We ran PBE on BiGaNi6 [Pmm2] and found that its mean density of states in a window of roughly ±0.2 eV centred on EF is 0.798 states/eV per atom.
We ran optB86b-vdW+U on a sheet of VOBr (+1% biaxial strain in its plane) (remark: doubtful: the run may have ended in a false, metastable or unconverged electronic or spin state) and found that its mean density of states in a window of roughly ±0.2 eV centred on EF is 0.689 states/eV per atom, its spin polarization near EF is 100 % and its largest local spin magnetic moment μ_spin is 1.991 μB.
When VScSi2 [Pmc2_1] ([001] axis strained uniaxially by +3%) is calculated with r²SCAN, the mean density of states in a window of roughly ±0.2 eV centred on EF is 0.342 states/eV per atom.
We ran r²SCAN on ZnNi4Zr [F-43m] ((110) plane strained biaxially by +1.6%) and found that its mean density of states in a window of roughly ±0.2 eV centred on EF is 0.600 states/eV per atom.
We ran PBE on hexagonal vanadium diboride ([1-100] axis strained uniaxially by +1.6%) and found that its mean density of states in a window of roughly ±0.2 eV centred on EF is 0.413 states/eV per atom, its mean Fermi speed is 4.814 10⁵ m/s, its E_strained − E_unstrained is 3.791 meV per atom and its uniaxial stress (tension positive) is 9.671 GPa.
When LaMn2Ge2 [I4/mmm] is calculated with PBEsol, the mean density of states in a window of roughly ±0.2 eV centred on EF is 0.682 states/eV per atom, the spin polarization near EF is -32.02 % and the largest local spin magnetic moment μ_spin is 2.118 μB. Measurements on it find an ordered moment of 3.13 μB (ThCr2Si2-type tetragonal, for Mn, 28 K, powder neutron diffraction).
When SnWSe4 [P-6m2] ((0001) plane strained biaxially by -2.4%) is calculated with LAK, the mean density of states in a window of roughly ±0.2 eV centred on EF is 0.373 states/eV per atom.
We ran LDA on InW3 [Fm-3m] and found that its mean density of states in a window of roughly ±0.2 eV centred on EF is 0.799 states/eV per atom and its mean Fermi speed is 4.076 10⁵ m/s.
We ran r²SCAN on Cu3Co3Mg2C2 [P-4m2] (cell parameters taken from Mg2Co3Pt3C2) and found that its mean density of states in a window of roughly ±0.2 eV centred on EF is 0.360 states/eV per atom, its spin polarization near EF is -66.17 % and its largest local spin magnetic moment μ_spin is 1.749 μB.
When ScNi2 [Fd-3m] is calculated with PBE, the mean density of states in a window of roughly ±0.2 eV centred on EF is 0.765 states/eV per atom.
When HfVSSe3 [P3m1] is calculated with PBE+D3(BJ), the mean density of states in a window of roughly ±0.2 eV centred on EF is 0.309 states/eV per atom, the spin polarization near EF is 61.05 % and the largest local spin magnetic moment μ_spin is 1.166 μB.
When Bi2In2Li3 [C2/m] is calculated with PBE, the mean density of states in a window of roughly ±0.2 eV centred on EF is 0.299 states/eV per atom.
When AlBiTi2O6 [P4/mmm] (P = 10 GPa) is calculated with PBE, the mean density of states in a window of roughly ±0.2 eV centred on EF is 0.087 states/eV per atom.
When WNb2Ta2C5 [R-3m] ((0001) plane strained biaxially by +2%) is calculated with PBE (remark: doubtful: the k-mesh, or the interpolation on it, may be too coarse), the mean density of states in a window of roughly ±0.2 eV centred on EF is 0.379 states/eV per atom.
When Sn2PbSi [Pmm2] is calculated with optB88-vdW, the mean density of states in a window of roughly ±0.2 eV centred on EF is 0.117 states/eV per atom.
When AlGeN2 [P6_3/mmc] is calculated with PBEsol, the mean density of states in a window of roughly ±0.2 eV centred on EF is 0.356 states/eV per atom.
We ran PBEsol on AuZn2 [I4/mmm] and found that its mean density of states in a window of roughly ±0.2 eV centred on EF is 0.253 states/eV per atom and its mean Fermi speed is 11.96 10⁵ m/s.
We ran optB88-vdW on AgTh2 [I4/mcm] and found that its mean density of states in a window of roughly ±0.2 eV centred on EF is 1.331 states/eV per atom.
We ran PBE on AuCdSn2 [P-3m1] and found that its mean density of states in a window of roughly ±0.2 eV centred on EF is 0.370 states/eV per atom and its mean Fermi speed is 8.307 10⁵ m/s.
When Na2LiBiO4 [P-6m2] is calculated with PBEsol (remark: doubtful), the mean density of states in a window of roughly ±0.2 eV centred on EF is 0.288 states/eV per atom.
When TaGe [I4_1md] is calculated with r²SCAN, the mean density of states in a window of roughly ±0.2 eV centred on EF is 0.815 states/eV per atom and the mean Fermi speed is 2.397 10⁵ m/s.
When PbCuPt2 [Fm-3m] is calculated with PBEsol, the mean density of states in a window of roughly ±0.2 eV centred on EF is 0.543 states/eV per atom and the mean Fermi speed is 6.901 10⁵ m/s.
We ran PBE on ordered Hf0.5Zr0.25Ti0.25Si [Pm] ((001) plane strained biaxially by +4.5%) and found that its mean density of states in a window of roughly ±0.2 eV centred on EF is 0.305 states/eV per atom.
When YSbTeSe [R3m] is calculated with r²SCAN+rVV10, the mean density of states in a window of roughly ±0.2 eV centred on EF is 0.453 states/eV per atom and the mean Fermi speed is 4.578 10⁵ m/s.
We ran PBE on Mo3MnP4 [P-6m2] and found that its mean density of states in a window of roughly ±0.2 eV centred on EF is 0.489 states/eV per atom, its spin polarization near EF is 4.35 % and its largest local spin magnetic moment μ_spin is 0.713 μB.
We ran LDA on MoVS3Te [P3m1] (remark: doubtful: the average over energy may be far from the value at the Fermi level itself, and can even change the other way) and found that its mean density of states in a window of roughly ±0.2 eV centred on EF is 0.565 states/eV per atom and its spin polarization near EF is -32.90 %.
We ran PBE on BiIn2Pd2 [P3m1] and found that its mean density of states in a window of roughly ±0.2 eV centred on EF is 0.455 states/eV per atom.
When NbVO4 [Cmmm] ((010) plane strained biaxially by +1%) is calculated with PBE+rVV10L, the mean density of states in a window of roughly ±0.2 eV centred on EF is 0.557 states/eV per atom, the spin polarization near EF is 83.52 % and the largest local spin magnetic moment μ_spin is 1.513 μB.
We ran LDA on MnCoAs2 [Pmn2_1] (P = 4 GPa) and found that its mean density of states in a window of roughly ±0.2 eV centred on EF is 0.844 states/eV per atom, its spin polarization near EF is -63.23 % and its largest local spin magnetic moment μ_spin is 1.194 μB.
We ran PBE on hafnium(IV) carbide (HfC) [P6_3/mmc] and found that its mean density of states in a window of roughly ±0.2 eV centred on EF is 0.085 states/eV per atom.
When Nb2TaC3 [I4/mmm] (cell parameters taken from TaNb2N3) is calculated with PBE, the mean density of states in a window of roughly ±0.2 eV centred on EF is 0.286 states/eV per atom.
When VTaTi2Si4 [Pmmm] ([010] axis strained uniaxially by +0.75%) is calculated with PBEsol, the mean density of states in a window of roughly ±0.2 eV centred on EF is 0.535 states/eV per atom, the E_strained − E_unstrained is 0.427 meV per atom and the uniaxial stress (tension positive) is 1.099 GPa.